Calculations on LaZn (No. 221) (under biaxial strain of -1% in the (110) plane) with revPBE yield a volume of 27.1 Å³ per atom. Experiment gives unstrained LaZn (Pm-3m) a volume of 26.37 Å³/atom (diffraction). Calculations on diamond (C) with PBE+D2 yield a volume of 5.7 Å³ per atom. In experiments on C (Fd-3m), the volume is 5.67 Å³/atom (323 K, diffraction). With GGA-PBEsol, we obtain for In2AlSb2As (No. 119) a volume of 30.6 Å³ per atom. Calculations on NbCo2Al (No. 123) with LDA yield a volume of 12.1 Å³ per atom. Calculations on Hf4CN2 (No. 139) with r²SCAN yield a volume of 13.6 Å³ per atom. Calculations on In2NP (No. 115) with GGA-PBEsol yield a volume of 20.0 Å³ per atom. Calculations on TiNi2Al (Fm-3m) with LDA yield a volume of 12.0 Å³ per atom. Calculations on NiAs-type ScTe (-2.4% [0001] uniaxial strain) with r²SCAN yield a volume of 25.7 Å³ per atom. Calculations on CoNiSn2 (No. 123) with r²SCAN yield a volume of 15.3 Å³ per atom. Calculations on α-LiAlO2 (No. 166) (at a pressure of 1.5 GPa) with GGA-PBE yield a volume of 8.2 Å³ per atom. When LiAlO2 (P41212) at ambient pressure is measured, the volume is 10.52 Å³/atom (diffraction). With GGA-PBEsol, we obtain for B2NP (No. 156) (at a pressure of 1.5 GPa) a volume of 8.6 Å³ per atom. Calculations on β-cristobalite SiO2 (No. 122) (under biaxial strain of +0.75% in the (001) plane) with PBE+D3(BJ) yield a volume of 13.6 Å³ per atom. When unstrained SiO2 (P3121) is measured, the volume is 12.56 Å³/atom (diffraction).